First-principles data

Task: estimate the r2SCAN+rVV10 result for TcOF₂ in Cmc2₁.
Answer: volume 12.1 Å3/atom

Task: estimate the DFT (r2SCAN) result for W₂CoOsB₂ in Pmc2₁.
Answer: volume 11.0 Å3/atom

Q: What does DFT (r2SCAN) give for TaGeAs in P4/nmm?
A: The volume is 16.9 Å3/atom.

Task: estimate the DFT (r2SCAN) result for BaCaRhH₅ in Imm2.
Answer: volume 14.1 Å3/atom

Task: estimate the r2SCAN+U result for NiBO₃ in Cmcm.
Answer: volume 9.5 Å3/atom

Task: estimate the r2SCAN+rVV10 result for Si₉Sb in P3̄m1.
Answer: volume 21.6 Å3/atom

When BaCu2O2 (I41/amd) is measured, the volume is 16.48 Å³/atom (diffraction).
Q: What does DFT (r2SCAN) give for BaCu₂O₂ in Pna2₁?
A: The volume is 19.2 Å3/atom.

Task: estimate the DFT (PBE) result for BaCuGe in P6₃/mmc.
Answer: volume 26.4 Å3/atom

Q: What does DFT (r2SCAN) give for Y₂ScB₄N in R3̄m?
A: The volume is 11.9 Å3/atom.

Q: What does DFT (r2SCAN) give for Ag₃AsI₆ in R3?
A: The volume is 38.8 Å3/atom.

Q: What does DFT (r2SCAN) give for La₃Ir₉Pb₂B₄ in C2/m (spin-paired calculation)?
A: The volume is 16.5 Å3/atom.

Task: estimate the DFT (PBE) result for Na₃CrO₃N in Pmn2₁.
Answer: volume 15.4 Å3/atom

Q: What does DFT (r2SCAN) give for KAg₄F₄ in Cmmm (spin-paired calculation)?
A: The volume is 15.8 Å3/atom.

Measurements on CoGa3 (P42/mnm) find a volume of 15.60 Å³/atom (diffraction).
Q: What does DFT (PBE) give for CoGa₃ in P4₂/mnm?
A: The volume is 15.9 Å3/atom.

Q: What does DFT (r2SCAN) give for KAgO₂ in P4/mmm?
A: The volume is 16.0 Å3/atom.

Q: What does r2SCAN+rVV10 give for RbRu₃O₆ in P1̄?
A: The volume is 14.9 Å3/atom.